Computed values

With GGA-PBEsol, we obtain for the (110) facet of sphalerite zinc selenide (15.9 Å thick film) a calculated band gap of 1.59 eV. When bulk ZnSe (F-43m) is measured, the band gap is 2.71 eV (direct).
Calculations on the (11$\bar{2}$0) facet of Zr$_{2}$CSn MAX phase (8.4 Å thick film) with DFT-LDA yield a calculated band gap of 0.00 eV.
Calculations on monoclinic indium monoselenide with HSE06@PBE yield a calculated band gap of 1.64 eV. As measured, InSe (R3m) has a band gap of 1.26 eV (300 K, Photoluminescence).
Calculations on ordered Si$_{2.5}$Sn$_{0.5}$C$_{2}$ (P1) with GFN1-xTB (tight binding) yield a calculated band gap of 0.00 eV.
With HSE, we obtain for m-zirconia a calculated band gap of 5.19 eV. In experiments on it, the band gap is 5.5 eV.
Calculations on the (10$\bar{1}$0) facet of 2H-silicon carbide (P6$_{3}$mc) (H-terminated 13.4 Å slab) with HSE06@PBE yield a calculated band gap of 3.60 eV. Experimentally, bulk SiC (2H, P63mc) has a band gap of 3.2 eV.
Calculations on YIn2N3 (Immm) with PBE0@PBE yield a calculated band gap of 1.98 eV.
Calculations on ordered LuTa$_{0.5}$Nb$_{0.5}$O$_{4}$ (P2) with PBE0@PBE yield a calculated band gap of 6.57 eV.
With HSE03, we obtain for the (11-20) surface of SnGeSeTe (R3m) (4.2 Å film) a calculated band gap of 1.13 eV.
Calculations on the (11$\bar{2}$0) facet of Si$_{2}$CGe (P3m1) (3.5 Å thick film) with optB88-vdW yield a calculated band gap of 0.25 eV.
With PBE+D3(BJ), we obtain for SnSeS (P1) a calculated band gap of 0.73 eV. In the lab, SnSeS (alloy, P-3m1) shows a band gap of 1.59 eV (nanostructure, diffuse reflectance).
With HSE06@PBE, we obtain for a sheet of SnS2 a calculated band gap of 2.40 eV.
Calculations on BiAgO$_{2}$ (R$\bar{3}$m) with PBE+D3 yield a calculated band gap of 0.93 eV.
With DFT-LDA, we obtain for CdAuSb (F$\bar{4}$3m) a calculated band gap of 0.00 eV.
Calculations on the (11-20) surface of InGaAsSb (R3m) (4.3 Å film) with RPBE yield a calculated band gap of 1.56 eV.
Calculations on ordered Hf$_{0.5}$Zr$_{0.5}$GeO$_{4}$ (I$\bar{4}$m2) with GGA-PBE yield a calculated band gap of 4.10 eV.
With HSE06@PBE, we obtain for the (11$\bar{2}$0) facet of ordered Cd$_{0.5}$Zn$_{0.5}$S$_{0.5}$Se$_{0.5}$ (P3m1) (8.0 Å thick film) a calculated band gap of 2.79 eV. When Cd0.5Zn0.5S0.5Se0.5 (wurtzite, P63mc) is measured, the band gap is 2.43 eV (film, 300 K, optical transmission).
Calculations on Sr$_{2}$KAsI$_{2}$ (P$\bar{6}$m2) with GLLB-SC yield a calculated band gap of 2.75 eV.
Calculations on AgAu (P$\bar{6}$m2) with AM05 yield a calculated band gap of 0.00 eV.
With PBE0@PBE, we obtain for an atomically thin sheet of α-germanium monosulfide (number of layers: 1) a calculated band gap of 2.94 eV. In experiments on GeS (Pnma), the band gap is 1.6 eV (nanostructure, 60 layers, absorption edge).
Calculations on a slab cut parallel to the (110) plane of sodium thallide (t ≈ 8 Å, outermost Na atoms replaced with La) with GGA-PBE yield a calculated band gap of 0.00 eV.
Calculations on the (11-20) surface of delafossite CuInO2 (R-3m) (10.1 Å film) with GGA-PBE yield a calculated band gap of 0.21 eV.
Calculations on In$_{4}$B$_{2}$P$_{3}$As$_{3}$ (Cm) with GGA-PBEsol yield a calculated band gap of 0.00 eV.
With GFN1-xTB (tight binding), we obtain for SnSi$_{5}$Ge$_{6}$ (Pm) a calculated band gap of 0.29 eV.